Computed values

Bi₄S₃Te₃ [Cm, No. 8]; HSEsol; calculated minimum direct band gap 0.740 eV [expt.: Bi2Te1.5S1.5 (alloy, R-3m): band gap = 0.2 eV (ARPES at 10-80 K)]
Sb2STe2 [R3m], sheet, 1 layer; r2SCAN+D3(BJ) (remark: doubtful); E_vac − E_VBM 5.0 eV
α-silicon nitride [P31c, No. 159], neutral Si-on-N antisite defect (site 4 of 4), 28-atom cell; DFT (PBEsol); total magnetic moment per cell 1 μB; highest spin magnetic moment among all atomic sites 0.255 μB
Al₂GaIn₃N₆ [P1, No. 1], O at the N position (site 2 of 6), 1 in 12; r2SCAN meta-GGA; lattice parameter along the a axis 3.305 Å; lattice parameter b 5.416 Å; c-axis lattice parameter 8.931 Å; mean distance between the dopant and the closest atom 1.824 Å; lattice volume change on a per-atom basis 0.770 %
Zn₃SSe₂ (100) [Cmc2₁, No. 36], 11.7 Å film; revPBE (remark: doubtful: it includes the strain energy of another functional's geometry); specific surface energy 0.2 J/m^2
SnSSe [P2₁/m, No. 11], 2D sheet, 1 layer; PBE+D3; calculated minimum direct band gap 1.074 eV
Al₃BSb₂As₂ [Pmm2, No. 25], Si at the B position, 1 in 4; DFT-LDA (remark: doubtful); total magnetic moment per cell 0.258 μB; highest spin magnetic moment among all atomic sites 0.059 μB
indium phosphide, film with its surfaces parallel to the (110) planes, about 12 Å thick, with Sb for the outermost P; DFT-LDA; E_vac − E_VBM 4.4 eV
L11 CuNi (101̄0) [R3̄m, No. 166], 5.7 Å film; DFT-LDA (remark: doubtful: it includes the strain energy of another functional's geometry); specific surface energy 2.5 J/m^2
TiSiC₂ [P6₃mc, No. 186]; r2SCAN meta-GGA (remark: doubtful: it includes the strain energy of another functional's geometry); heat of formation -0.2 eV per atom
Cs8BaPbBr12 [R-3]; PET-OMat-S (machine-learned potential); heat of formation -1.9 eV per atom
Mo₂WNb₂ (100) [C2/m, No. 12], 6.5 Å film; PET-MAD-S 1.6 (machine-learned potential); specific surface energy 2.8 J/m^2
SnZrSe₂Te₂ [P2/m, No. 10]; PBE+D3(BJ); density of states within about 0.2 eV of the Fermi energy 0.391 states/eV per atom
PdCo (112̄0) [R3̄m, No. 166], 5.4 Å film; DFT (PBE); specific surface energy 1.7 J/m^2
Pt₂GeSi [Pmn2₁, No. 31]; rev-vdW-DF2 (remark: doubtful: it includes the strain energy of another functional's geometry); heat of formation -0.6 eV per atom
LaNbO4 [I41/a]; MACE-MPA-0 (machine-learned potential); volume per atom 15 Å³ per atom [expt.: LaNbO4 (C2/c): volume = 13.85 Å³/atom (diffraction)]
γ-indium monoselenide, 2D sheet, 3 layers; PBE+D3(BJ); conduction band minimum below the vacuum level 4.7 eV [expt.: InSe (layered, R3m): electron affinity = 4.45 eV (few layers)]
AlBN₂ (112̄0) [R3m, No. 160], 7.1 Å film; PW91; E_vac − E_VBM 4.8 eV
HfSTe [P3m1], sheet, 2 layers; PBE+D3(BJ) (remark: doubtful); work function Φ 4.6 eV
orthorhombic tantalum nickel selenide; PBE+D3(BJ); lattice parameter along the a axis 3.444 Å; lattice parameter b 12.68 Å; c-axis lattice parameter 15.56 Å; D_calc 7.971 g/cc; nearest-neighbor distance averaged over all atoms 2.467 Å; mean interlayer spacing ⟨d⟩ 6.340 Å
GaAlSc₄N₆ [Cmmm, No. 65]; DFT (PBEsol); D_calc 4.731 g/cc; nearest-neighbor distance averaged over all atoms 2.122 Å; lattice parameter along the a axis 4.401 Å; lattice parameter b 13.07 Å; c-axis lattice parameter 4.400 Å; average distance between Ga and its 6 nearest neighbours 2.186 Å
Sn₃K₄Si₉P₁₂ [Pm, No. 6]; PET-OMAD-S (machine-learned potential); volume per atom 23 Å³ per atom
cupric oxide [P4₂/mmc, No. 131], neutral O self-interstitial, 32-atom cell, O-rich; DFT (PBE); formation enthalpy 1.7 eV
SnAuNi₂ (110) [Fm3̄m, No. 225], 4.3 Å film; DFT (PBE); work function Φ 4.7 eV
cesium platinum iodide [Fm3̄m, No. 225], neutral Cs vacancy, 36-atom cell; DFT (PBEsol); average outward movement of the atoms coordinating the defect site 0.011 Å; maximum host-atom displacement 0.019 Å
AlIn₃N₄ (112̄0) [P3m1, No. 156], 8.6 Å film; DFT (PBE); E_vac − E_VBM 5.4 eV
alpha-hafnium nitride bromide, 2D sheet, 3 layers; rVV10; E_vac − E_VBM 6.2 eV
Ni2Si [Pnma], (100) surface, 10.0 Å film; DFT (PBE); nearest-neighbor distance averaged over all atoms 2.312 Å; z_max − z_min of the slab's atomic positions 9.190 Å; minimum nearest-neighbour distance 2.276 Å
4H-silicon carbide, neutral Si-on-C antisite defect (site 1 of 2), 32-atom cell, C-rich; DFT-LDA (remark: doubtful: it includes the strain energy of another functional's geometry); formation enthalpy 4.6 eV
MoOS [P4/nmm]; PBE+D3(BJ); heat of formation -0.9 eV per atom
Al₅Ta₃ [P4/mmm, No. 123], Ge at the Al position (next to 6 Al and 6 Ta), 1 in 20; r2SCAN meta-GGA; density of states within about 0.4 eV of the Fermi energy 0.423 states/eV per atom
Cs3RbCl4 [Cmmm], neutral Rb-on-Cs antisite (site 2 of 2), 32-atom cell, from the pure elements; DFT-LDA (remark: doubtful: it includes the strain energy of another functional's geometry); formation enthalpy 0.3 eV